optB88-vdW run on calcium palladium germanide CaPd₂Ge₂ (I4/mmm, #139), (100) facet, d_slab = 6.5 Å finished: work function Φ = 4.19 eV
DFT-PBE run on ε-Ag₃Sn finished: volume per atom = 19.4 Å³ per atom; vs lab value: volume = 18.49 Å³/atom (diffraction)
DFT-PBE run on TlIn intermetallic (R3̄m, #166), (112̄0) facet, d_slab = 7.0 Å finished: work function Φ = 3.74 eV
DFT-PBEsol run on BaCo2As2 (I4/mmm), (101) surface, 3.7 Å film finished: DOS within ~0.2 eV of E_F = 0.992 states/eV per atom, spin polarization near the Fermi level = -59.09 %, maximum atom-resolved spin moment = 0.797 μB
DFT (LDA) run on iron nickel silicide FeNiSi₂ (Pmn2₁, #31) (remark: doubtful) finished: DOS within ~0.2 eV of E_F = 0.178 states/eV per atom
DFT-PBE run on aluminum nitride AlN, (101̄0) facet, d_slab = 16.2 Å finished: electron affinity = 2.75 eV; vs lab value: AlN (P63mc): electron affinity = 1.9 eV
DFT-PBEsol run on L12 Au₃Ni finished: average Fermi velocity = 4.714 10⁵ m/s
PW91 run on LaRe2SiC (Cmcm) (remark: doubtful: it includes the strain energy of another functional's geometry) finished: formation energy per atom = -0.43 eV/atom
DFT (r2SCAN) run on gallium tantalum selenide GaTa₄Se₈ (F4̄3m, #216), Nb substitutional on Ta, 6.25% Nb doping (remark: doubtful: the cells may differ in a second way, such as a distortion that only some of them made, so their differences needn't come from the stated change) finished: lattice parameter along the a axis = 10.46 Å, average distance from the dopant site to its 9 nearest neighbors = 2.781 Å, relative variation of the volume per atom = 0.273 %
DFT-PBE run on ordered In₀.₅Al₀.₅N (P3m1, #156), (112̄0) facet, d_slab = 6.6 Å finished: IP = 5.32 eV
DFT-PBE run on TaSe2, sheet finished: work function Φ = 5.38 eV
DFT (r2SCAN) run on gadolinium sulfide GdS (Fm3̄m, #225), neutral interstitial S, gadolinium-rich, 32 atoms/cell (remark: not the ground state) finished: ΔE_f = 5.79 eV
GLLB-SC run on Bi4SeS3I4 (Pm) (remark: doubtful) finished: hole conductivity effective mass (directional harmonic mean) = 2.892 m₀
r²SCAN+SOC run on Nb3S4 (P63/m) finished: calculated band gap = 0.00 eV; vs lab value: band gap = 0 eV (a metal, no gap)
DFT-PBEsol run on MoAl12 (Im-3), (001) surface, 11.3 Å film finished: ⟨d_NN⟩ = 2.686 Å, vertical distance between the film's topmost and bottommost nuclei = 10.02 Å, minimum interatomic distance = 2.622 Å
DFT (LDA) run on CuPt-ordered InAs₀.₅Sb₀.₅ (remark: doubtful) finished: DOS within ~0.2 eV of E_F = 0.031 states/eV per atom
optB86b-vdW run on Mn2Fe2Co (C2/m) (remark: doubtful: it includes the strain energy of another functional's geometry) finished: formation energy per atom = 0.09 eV/atom
DFT-PBEsol run on ordered W₀.₅Mo₀.₅Si₂ (Cmmm, #65), (010) facet, d_slab = 11.7 Å finished: specific surface energy = 2.72 J/m²
DFT-PBE run on Mg2Ni3P (R-3m), neutral P-on-Mg antisite, 24-atom cell finished: average displacement of first-nearest-neighbor atoms away from the defect site = -0.002 Å, largest displacement magnitude among host-lattice atoms = 0.259 Å
PBEsol+U run on NaMnF4 (P21/c) finished: maximum atom-resolved spin moment = 3.781 μB; vs lab value: ordered moment = 3.52 μB (for Mn, neutron diffraction)
MACE-MPA-0 (machine-learned potential) run on Cd4Se3S (Pm-3m) finished: arithmetic mean of the Voigt and Reuss shear moduli = 27.62 GPa, modulus of elasticity (Hill average) = 71.94 GPa, mixing energy relative to CdS and CdSe in the Fm3̄m structure = 7.370 meV atom⁻¹, ν (Hill average) = 0.302, polycrystalline P-wave velocity = 3.877 km s⁻¹, aggregate shear-wave velocity V_S = 2.063 km s⁻¹
PET-OMAD-S (machine-learned potential) run on AgCu₄Al₅ intermetallic (Cm, #8), neutral Cu vacancy (next to 2 Ag, 7 Al and 3 Cu), 30-atom supercell, referenced to the pure elements finished: ΔE_f = 0.82 eV
PET-MAD-S 1.6 (machine-learned potential) run on GeSi₅ (Imm2, #44), neutral Si vacancy (next to 2 Ge and 2 Si), silicon-rich, 30 atoms/cell finished: ΔE_f = 3.68 eV
DFT-PBE run on delta-H₂Ti, (110) facet, d_slab = 10.9 Å finished: DOS within ~0.2 eV of E_F = 0.548 states/eV per atom